Computed values

DFT (PBEsol) gives NbP in P6_3/mmc a N(E) within ~0.2 eV of EF of 0.414 states/eV per atom, a Voigt–Reuss–Hill shear modulus of 115.5 GPa, a modulus of elasticity (Hill average) of 290.2 GPa, a second-order elastic constant C11 of 261.5 GPa, a second-order elastic constant C12 of 134.3 GPa and a second-order elastic constant C13 of 161.2 GPa.

PET-OMat-S (machine-learned potential) predicts that PtPdSi2 in P4/mmm has a lowest zone-centre optic mode frequency (negative when imaginary) of 48.50 cm^-1.

DFT (PBEsol) predicts that Zr3VC4 in Pm-3m (-2% (110) biaxial strain) has a calculated electronic band gap of 0.00 eV.

MACE-MPA-0 (machine-learned potential) predicts that V2Ti2CN in Pm (remark: without LO-TO splitting) has a highest Γ-point phonon frequency of 619 cm^-1.

GFN1-xTB (tight binding) gives SnGe in R-3m an atomic volume of 28.6 Å3/atom.

DFT (PBEsol) gives TiAlO3 in R32 an enthalpy of formation of -2.99 eV atom⁻¹.

DFT (PBE) predicts that NiZnGa4 in C2/m (-1.5% (001) biaxial strain) has a N(E) within ~0.2 eV of EF of 0.318 states/eV per atom.

DFT (PBEsol) predicts that Pt3Ni3GeSi2 in I-4m2 has an enthalpy of formation of -0.50 eV atom⁻¹.

DFT (PBEsol) predicts that SiO2 in P6222 has a length of lattice vector a of 5.086 Å, a c-axis length of 5.566 Å, a density ρ of 2.400 g/cc, an average nearest-neighbor distance of 1.617 Å, a shortest bond length from Si to its first coordination sphere of 1.617 Å and a maximum distance from Si to its first-shell neighbors of 1.617 Å. Experimentally, it has a = 5.01, c = 5.446 Å (β-quartz) and a density of 2533 kg/m³ (β-quartz, high-temperature phase).

MACE-MPA-0 (machine-learned potential) gives ordered HgS0.8Se0.2 in Cm a compression modulus of 46 GPa.

DFT (PBEsol) predicts that FeB4 in Pnnm (-0.8% (100) biaxial strain) has a maximum distance from Fe to its first-shell neighbors of 2.237 Å and a lattice strain Δd/d0 of the (100) planes of 0.664 %.

PET-MAD-S 1.6 (machine-learned potential) predicts that InS in Pm-3m has an enthalpy of formation of -0.24 eV atom⁻¹. As measured, InS (Pnnm) has a formation enthalpy of -138.1 kJ/mol (298.15 K).

PET-OMat-S (machine-learned potential) gives FeNiO2 in P2/m (remark: doubtful) an ω_max(Γ) of the simulation cell of 508.1 cm^-1.

DFT (PBE) predicts that tetragonal BiOI in P4/nmm has an electron effective mass m* of 0.27 mₑ.

EAM (force field) gives Pd3Au5 in I4/mmm a Voigt–Reuss–Hill shear modulus of 35.57 GPa, a modulus of elasticity (Hill average) of 99.96 GPa, a second-order elastic constant C11 of 236.1 GPa, a second-order elastic constant C12 of 129.8 GPa, a second-order elastic constant C13 of 162.4 GPa and a second-order elastic constant C33 of 198.9 GPa.

DFT (PBEsol) predicts that ordered Hf1.5Zr0.5CN in I4/mmm (-2.25% (001) biaxial strain) has a N(E) within ~0.2 eV of EF of 0.214 states/eV per atom, an E(ε) − E(0) of 26.98 meV atom⁻¹ and a direction-averaged in-plane stress σip (positive for tension) of -16.91 GPa.

HSE06@PBE gives NaAgCl2 in R-3m a calculated electronic band gap of 3.98 eV.

DFT (PBEsol) gives YLu2ScO6 in R3 (-1% (11-20) biaxial strain) a calculated minimum direct energy gap of 4.104 eV.

r2SCAN meta-GGA predicts that Ti3V3Al2C4 in P-3m1 has a N(E) within ~0.4 eV of EF of 0.380 states/eV per atom.

DFT (PBEsol) gives TaZn3 in Pm-3m a second-order elastic constant C44 of 103.4 GPa, a νH of 0.267, a polycrystalline P-wave velocity of 4.882 km/s, a polycrystalline transverse sound velocity of 2.752 km/s and a Debye temperature from elastic constants of 373.9 K.

r2SCAN meta-GGA gives CeB6 in Pm-3m a largest on-site spin moment of 0.747 μB. Experimentally, it has an ordered moment of 0.7 μB (CaB6 type, for Ce, 1.3 K).

r2SCAN meta-GGA gives Mg3Sb2 in P-3m1 (+1% biaxial strain in the (11-20) plane, other dimensions held) an average nearest-neighbor distance of 2.892 Å, a shortest bond length from Sb to its first coordination sphere of 2.833 Å and a maximum distance from Sb to its first-shell neighbors of 3.153 Å.

PBE+D3(BJ) predicts that ordered W0.5Mo0.5PI in P-6m2 (P = 2 GPa) has a length of lattice vector a of 3.299 Å, a c-axis length of 12.09 Å, a density ρ of 8.680 g/cc, an average nearest-neighbor distance of 2.603 Å, a shortest bond length from Mo to its first coordination sphere of 2.421 Å and a maximum distance from Mo to its first-shell neighbors of 2.421 Å.

GW (G0W0@PBE) gives layered hexagonal ScN a calculated minimum direct energy gap of 2.221 eV. Experimentally, ScN (rock-salt, Fm-3m) has a smallest direct gap of 2.1 eV.

DFT (PBE) predicts that vacancy-ordered double perovskite Cs2SnCl6 in Fm-3m has an atomic volume of 34.4 Å3/atom. Measurements on Cs2SnCl6 (Fm-3m) find a volume of 30.77 Å³/atom (diffraction).

DFT (PBE) predicts that GeSi2O6 in C222 (+1.6% strain applied along the [001] axis) has an atomic volume of 14.9 Å3/atom.

PET-OMat-S (machine-learned potential) gives tetragonal WSi2 in I4/mmm (biaxially strained by -2.25% in the (100) plane, cell otherwise fixed) (remark: without LO-TO splitting) a highest Γ-point phonon frequency of 473 cm^-1. As measured, WSi2 (I4/mmm) has a highest zone-centre phonon of 450 cm⁻¹ (film, Raman scattering).

GLLB-SC predicts that HgPNI2 in Amm2 (P = 1 GPa) (remark: doubtful: the k-points may have missed a band edge, or a crossing of bands) has an electron effective mass m* of 0.78 mₑ.

DFT-LDA gives AgInCuSn in Pmn21 a N(E) within ~0.2 eV of EF of 0.345 states/eV per atom.

PET-MAD-S 1.6 (machine-learned potential) predicts that ordered InP0.2As0.8 in I-4m2 has a lowest zone-centre optic mode frequency (negative when imaginary) of 43.15 cm^-1.

optB86b-vdW gives ordered Al0.5Ga0.5N in P3m1 (-1.5% strain applied along the [1-100] axis) an electron effective mass m* of 0.24 mₑ.

PBE+D3(BJ) gives PbSrGe2O6 in P4/mmm a second-order elastic constant C44 of 138.6 GPa.